First-principles data

Task: estimate the HSE06 result for InAl$_3$N$_3$P (space group Pm, No. 6).
Answer: calculated direct gap E$_g$,dir 0.723 eV

Q: What does HSE06 give for YInGe$_2$O$_7$ (space group C2, No. 5) (+2% (001) biaxial strain, out-of-plane dimension fixed)?
A: The calculated direct gap E$_g$,dir is 4.450 eV.

Q: What does r²SCAN+D3(BJ)-ATM give for the lithium yttrium sulfide LiYS$_2$ (space group I4$_1$/amd, No. 141)?
A: The calculated direct gap E$_g$,dir is 2.378 eV.

Q: What does HSE06 give for the francium lanthanum fluoride Fr$_3$LaF$_6$ (space group I4/m, No. 87)?
A: The calculated direct gap E$_g$,dir is 6.989 eV.

Experiment gives BN (hexagonal (h-BN), P63/mmc) a smallest direct gap of 6.45 eV (film, doped, 300 K, photocurrent excitation spectroscopy).
Task: estimate the r²SCAN+rVV10 result for BN (space group Fmm2) (at 0.5 GPa).
Answer: calculated direct gap E$_g$,dir 5.178 eV

Experimentally, SiC (cubic, F-43m) has a smallest direct gap of 6.0 eV (300 K).
Q: What does LC-ωPBE give for silicon carbide (space group Imm2, No. 44)?
A: The calculated direct gap E$_g$,dir is 7.798 eV.

Q: What does PBEsol give for LiBiS2 (space group R-3m) (-0.75% biaxial strain in the (0001) plane)?
A: The calculated direct gap E$_g$,dir is 1.341 eV.

As measured, SrHfO3 (Pnma) has a band gap of 6.1 eV (film, spectroscopic ellipsometry).
Q: What does LDA give for SrHfO3 (space group Cmcm) (+2% biaxial strain in the (001) plane)?
A: The calculated direct gap E$_g$,dir is 3.889 eV.

Q: What does GW (G₀W₀@HSE06) give for sodium diselenide (space group R3m, No. 160)?
A: The calculated direct gap E$_g$,dir is 2.452 eV.

Q: What does evGW0@PBEsol give for Mg2ZnO3 (space group I4/mmm) (+2.4% uniaxial strain along [110], other dimensions held)?
A: The calculated direct gap E$_g$,dir is 5.407 eV.

Task: estimate the PBEsol result for W$_2$SO$_5$ (space group P4mm, No. 99) (+0.5% isotropic strain within the (110) plane) (remark: doubtful: it relaxed to a cell whose proportions differ from the given one's by over 8%).
Answer: calculated direct gap E$_g$,dir 0.574 eV

Q: What does DD-r²SCANH give for the potassium titanium hydride K$_2$TiH$_6$ (space group P$\bar{6}$2m, No. 189) (at the lattice parameters of K$_2$HfH$_6$)?
A: The calculated direct gap E$_g$,dir is 4.940 eV.

Q: What does HSE06 give for the magnesium zirconium titanium oxide MgZrTiO$_5$ (space group Cmc2$_1$, No. 36) (pressurized to 4 GPa)?
A: The calculated direct gap E$_g$,dir is 5.157 eV.

In the lab, Te (P3121) at ambient pressure shows a band gap of 0.33 eV (298 K).
Task: estimate the r2SCAN result for Te (space group R-3) (at 1.5 GPa).
Answer: calculated direct gap E$_g$,dir 0.672 eV

Task: estimate the mBJ result for the copper indium gallium oxide Cu$_2$InGaO$_4$ (space group P2/m, No. 10).
Answer: calculated direct gap E$_g$,dir 1.013 eV

Task: estimate the HSE06+D3(BJ) result for Ga2S2BrI (space group Pmm2).
Answer: calculated direct gap E$_g$,dir 1.755 eV, modulus of rigidity (Hill average) 21.42 GPa, aggregate Young's modulus Y (VRH) 52.33 GPa and Poisson's ratio ν$_H$ in the Hill approximation 0.222